Simulation summary

Al6La6O35Sr9Tc4 in Immm, #71 by HSE06 → calculated direct band gap 3.19 eV
Li4NbO5 in P-1, #2 by HSE06 → calculated direct band gap 2.22 eV
CuGaS4Zn2 in I-4, #82, no spin by r2SCAN+rVV10 → calculated direct band gap 1.66 eV
Ba3Mo2O5Cl2 in I4/mmm by HSE06 → calculated direct band gap 2.63 eV, ρ_calc 5.87 g/cm3, energy relative to competing phases 143 meV/atom
GeO6Tc2 in Pbcn, #60 by HSE06 → calculated direct band gap 2.68 eV, ρ_calc 6.57 g/cm3, energy relative to competing phases 40 meV/atom
BaLaO5Sb in C2/m, #12, no spin by r2SCAN → calculated direct band gap 3.57 eV
F2O2Te in I41md, #109 by HSE06 → calculated direct band gap 2.76 eV, calculated energy gap including spin-orbit interaction 2.76 eV
Ba2NiO5Pd in P-1, #2 by r2SCAN+U → calculated direct band gap 1.25 eV
BaSrY2S5 in Cmcm by r2SCAN → calculated direct band gap 2.21 eV
VAsO4F in P212121 by r2SCAN+U+rVV10 → calculated direct band gap 1.31 eV
cubic potassium hexafluorosilicate by HSE06 → calculated direct band gap 9.92 eV [experimental value: optical gap = 9.6 eV (powder, 7.3 K, exciton peak in synchrotron VUV luminescence excitation spectrum)]
SrC2 (strontium carbide) in C2/c, #15 by HSE06 → calculated direct band gap 3.75 eV
AuFeS4Sr2 in P42/mmc, #131 by r2SCAN → calculated direct band gap 0.89 eV
Ba3O5V in I4/mcm, #140 by r2SCAN+U → calculated direct band gap 1.09 eV
delafossite AgFeO2 in R-3m by r2SCAN+U → calculated direct band gap 1.83 eV [experimental value: optical gap = 1.82 eV (3-layer polytype, powder, diffuse reflectance)]
BiCaNaO4 in P4122, #91 by HSE06 → calculated direct band gap 3.07 eV, calculated energy gap including spin-orbit interaction 3.05 eV, ρ_calc 5.16 g/cm3, energy relative to competing phases 3 meV/atom
HfN4Si2 in R-3, #148 by r2SCAN+rVV10 → calculated direct band gap 3.21 eV
Ga2GeN4Sr in Ama2, #40 by r2SCAN → calculated direct band gap 1.97 eV
AsAuO3 in Pnna, #52 by HSE06 → calculated direct band gap 1.70 eV, calculated energy gap including spin-orbit interaction 1.58 eV
Na2Ba2Sr5Si16 in P1 by HSE06 → calculated direct band gap 1.44 eV, calculated energy gap including spin-orbit interaction 1.27 eV
S2SeZn3 in P31, #144 by HSE06 → calculated direct band gap 3.01 eV, calculated energy gap including spin-orbit interaction 2.95 eV
LiNbO3-type FeO3Sc in R3c, #161 by HSE06 → calculated direct band gap 4.11 eV, ρ_calc 4.57 g/cm3, energy relative to competing phases 31 meV/atom
CrRhS3 in P21/m, #11 by r2SCAN+rVV10 → calculated direct band gap 0.77 eV
Ba2MgMoO6 in Fm-3m, #225 by HSE06 → calculated direct band gap 3.51 eV [experimental value: band gap = 2.7 eV (powder, diffuse reflectance)]